Simulation summary

Calculations on Ca$_{3}$PbF$_{8}$ in Cmmm, no. 65 with DFT (PBE) yield an atomic volume of 15 Å^3/atom.
Calculations on Pb$_{3}$Zr$_{2}$TiO$_{9}$ in Pm, no. 6 with TPSS yield an atomic volume of 14 Å^3/atom.
With DFT (PBE), we obtain for V$_{4}$HCl in P$\bar{1}$, no. 2 an atomic volume of 12 Å^3/atom.
Calculations on TiPt$_{2}$IrSi$_{4}$ in Pm, no. 6 with DFT (PBE) yield an atomic volume of 15 Å^3/atom.
Experiment gives ScN (Fm-3m) a volume of 11.46 Å³/atom (diffraction). Calculations on rock salt ScN in Fm$\bar{3}$m, no. 225 with DFT (PBE) yield an atomic volume of 12 Å^3/atom.
Calculations on MgHg5Se3Te3 in P3m1 with DFT (PBEsol) (remark: doubtful) yield an atomic volume of 31 Å^3/atom.
Calculations on In$_{2}$Ga$_{2}$As$_{3}$Sb in R3m, no. 160 ([0001] axis strained uniaxially by +1.5%) with GFN1-xTB (tight binding) yield an atomic volume of 27 Å^3/atom.
With r2SCAN+D3(BJ), we obtain for K2CdF2I2 in P4/mmm an atomic volume of 30 Å^3/atom.
With MACE-MPA-0 (machine-learned potential), we obtain for Be$_{10}$ZnCdO$_{12}$ in P1, no. 1 an atomic volume of 8 Å^3/atom.
With MACE-MPA-0 (machine-learned potential), we obtain for Hf3C2 in P63/mmc an atomic volume of 15 Å^3/atom.
Calculations on PtLiSi in F$\bar{4}$3m, no. 216 with DFT (PBEsol) yield an atomic volume of 15 Å^3/atom.
With DFT (PBE), we obtain for CuScSn$_{2}$O$_{6}$ in R3, no. 146 an atomic volume of 13 Å^3/atom.
In experiments on AlTaO4 (C2/m), the volume is 11.73 Å³/atom (diffraction). Calculations on AlTaO$_{4}$ in C2/m, no. 12 with PET-OMat-S+D3(BJ) (machine-learned potential) yield an atomic volume of 12 Å^3/atom.
Calculations on TaW2 in Fmmm with DFT-LDA yield an atomic volume of 16 Å^3/atom.
With MACE-MPA-0 (machine-learned potential), we obtain for PbCaHf$_{2}$O$_{6}$ in I$\bar{4}$2m, no. 121 an atomic volume of 14 Å^3/atom.
Calculations on HfTiB$_{2}$ in P2$_{1}$/m, no. 11 ((001) plane strained biaxially by -0.5%) with PET-OMat-S (machine-learned potential) yield an atomic volume of 12 Å^3/atom.
Calculations on In$_{2}$SbAs in I$\bar{4}$2d, no. 122 with DFT (PBEsol) yield an atomic volume of 31 Å^3/atom.
In experiments on MoS2 (R3m), the volume is 17.61 Å³/atom (diffraction). Calculations on 3R-MoS$_{2}$ in R3m, no. 160 with DFT-LDA yield an atomic volume of 17 Å^3/atom.
Experimentally, Pt (Fm-3m) has a volume of 15.08 Å³/atom (diffraction). With r2SCAN meta-GGA, we obtain for Pt an atomic volume of 15 Å^3/atom.
Calculations on Y$_{3}$NiAlS$_{7}$ in P6$_{3}$, no. 173 ((0001) plane strained biaxially by -2%) with PET-OMat-S (machine-learned potential) (remark: not the ground state) yield an atomic volume of 20 Å^3/atom.
Calculations on TiWRu$_{2}$ in P4/mmm, no. 123 with DFT (PBE) yield an atomic volume of 15 Å^3/atom.
Calculations on Ga$_{4}$As$_{3}$Bi in Pmm2, no. 25 with GFN1-xTB (tight binding) yield an atomic volume of 27 Å^3/atom.
Calculations on cubic RbCdF$_{3}$ with LDA+U yield an atomic volume of 16 Å^3/atom.
Calculations on TiTaAl$_{6}$ in C2/m, no. 12 with r2SCAN meta-GGA yield an atomic volume of 16 Å^3/atom.